DFT results

According to hybrid DFT (HSE06), Y$_{4}$Zr$_{3}$O$_{12}$ (space group P$\bar{1}$, triclinic) has a cell volume per atom of 13.2 Å³/atom.
According to DFT (r2SCAN), L12 MnNi$_{3}$ has a cell volume per atom of 11.2 Å³/atom. In experiments on it, the volume is 11.60 Å³/atom (diffraction).
At the DFT (PBEsol) level, MgPd$_{2}$Ag (space group I4/mmm, tetragonal) shows a cell volume per atom of 15.5 Å³/atom.
According to DFT (r2SCAN), Ba$_{2}$CdB$_{6}$O$_{12}$ (space group R$\bar{3}$, rhombohedral) has a cell volume per atom of 12.2 Å³/atom.
According to DFT (PBEsol), titanite-type CaAlTaO$_{5}$ has a cell volume per atom of 12.6 Å³/atom. Experiment gives CaAlTaO5 (P21/c) a volume of 12.47 Å³/atom (170 K, diffraction).
According to DFT (r2SCAN), ZrMoGe (space group Pnma, orthorhombic) has a cell volume per atom of 17.5 Å³/atom.
According to DFT (r2SCAN), Ca2NbO4Br (space group Pbcm) has a cell volume per atom of 16.9 Å³/atom.
According to DFT (r2SCAN), Sm3BiO6 (space group Ia-3) has a cell volume per atom of 16.5 Å³/atom.